Computed values

crystal; space group; case; theory; remark; result; measured
Fr2NbSeBr5; I4mm; -; r2SCAN+D3(BJ)-ATM; -; ΔH_f -1.64 eV/atom; -
BaFMgO4P; No. 15; -; TM; -; calculated minimum direct band gap 5.277 eV; -
Ag2In; No. 63; +0.75% equibiaxial strain in (001); HISS; -; "electronic density of states near the Fermi level (within about 0.2 eV) 0.234 states/eV per atom; energy difference ΔE with respect to the unstrained lattice 0.841 meV/atom; direction-averaged in-plane stress σ_ip (positive for tension) 0.965 GPa"; -
CdGeO6Te; No. 149; -; LAK; -; atomic volume 12.3 Å³/atom; -
AsB5PSb3; No. 160; +0.75% equibiaxial strain in (10-10); PBEsol+D3(BJ); -; calculated band gap 0.43 eV; -
SnSiO4; I-4; +4.5% biaxial strain in the (001) plane, other dimensions held; HSE; -; calculated band gap 5.15 eV; -
PbZn3Te4; P-43m; -; GGA-PBEsol; -; "single-crystal elastic constant C11 50.73 GPa; single-crystal elastic constant C12 35.68 GPa; single-crystal elastic constant C44 -0.40 GPa"; -
CoNi; No. 221; -; r²SCAN; -; atomic volume 11.0 Å³/atom; -
AuZnZr2; No. 123; -; GGA-PBEsol; -; "single-crystal elastic constant C13 123.4 GPa; single-crystal elastic constant C33 165.6 GPa; single-crystal elastic constant C44 67.94 GPa; unscreened plasma energy averaged over polarisation directions 5.129 eV; basal-plane Drude plasma energy ħω_p 5.374 eV; bare c-axis plasma frequency ω_p,c 4.599 eV"; -
AuCaSbSr; No. 216; +1.5% [100] uniaxial strain, lateral dimensions fixed; r²SCAN; -; "energy difference ΔE with respect to the unstrained lattice 1.401 meV/atom; uniaxial stress σ (positive in tension) 1.038 GPa"; -
N2NbV; No. 44; under uniaxial strain of +2.4% in the [001] direction; HSE; -; electronic density of states near the Fermi level (within about 0.2 eV) 0.038 states/eV per atom; -
BiBr5INa2Tl; No. 1; -; r²SCAN; -; ΔH_f -1.31 eV/atom; -
Au2CaPt; No. 123; -; HSE; -; atomic volume 18.3 Å³/atom; -
As6In7N; No. 160; -; GGA-PBEsol; -; lowest zone-center optical phonon frequency (negative if imaginary) 23.78 cm^-1; -
grossite Al4CaO7; -; -; r²SCAN; -; "ρ 2.897 g cm⁻³; mean nearest-neighbour distance 1.795 Å; a 12.86 Å; unit-cell parameter b 8.876 Å; lattice constant c 5.449 Å; β (conventional cell) 106.5 °"; density 2.91 g/cm³ (printed as relative density), a = 12.894, b = 8.89, c = 5.449 Å (powder, X-ray diffraction, on the paper's own axes)
Co7NiTi4; No. 10; pressurized to 5 GPa; HSE03; -; electronic density of states near the Fermi level (within about 0.4 eV) 0.953 states/eV per atom; -
Ba2Sr4ZrO8; I4/mmm; -; SOGGA; -; "one-third of the trace of the high-frequency dielectric tensor 3.826; n_∞ (orientational average) 1.956; extraordinary minus ordinary refractive index -0.002"; -
Mn4SSe3; Cm; -; MACE-MPA-0 (machine-learned potential); not the ground state; "VRH shear modulus G 13.04 GPa; VRH-averaged elastic modulus E 35.12 GPa; Poisson's ratio (Voigt–Reuss–Hill average) 0.346; polycrystalline longitudinal sound velocity 3.760 km/s; isotropic aggregate V_S 1.823 km/s; Debye temperature derived from elastic moduli 206.3 K"; -
CoGeIrTi; No. 119; under uniaxial strain of +2% in the [001] direction; SG4; -; atomic volume 13.2 Å³/atom; -
CuHfPdSn2; No. 119; -; HSE; -; atomic volume 19.3 Å³/atom; -
L12 Rh3Ti; -; under uniaxial strain of +1.5% in the [001] direction; r²SCAN; -; atomic volume 14.0 Å³/atom; unstrained Rh3Ti (Pm-3m): volume 13.96 Å³/atom (diffraction)
Al3Au4Zn; No. 123; -; DFT-LDA; doubtful: it includes the strain energy of another functional's geometry; ΔH_f -0.31 eV/atom; -
F6TaTl; No. 148; -; DFT-LDA; -; calculated minimum direct band gap 4.573 eV; -
TaRu5Si4; P4/mmm; -0.75% biaxial strain in the (110) plane; r²SCAN; -; "a 2.913 Å; lattice constant c 15.20 Å; ρ 10.28 g cm⁻³; mean nearest-neighbour distance 2.499 Å; shortest bond length from Ru to its first coordination sphere 2.442 Å; distance from ruthenium to the furthest atom in its first coordination sphere 2.913 Å"; -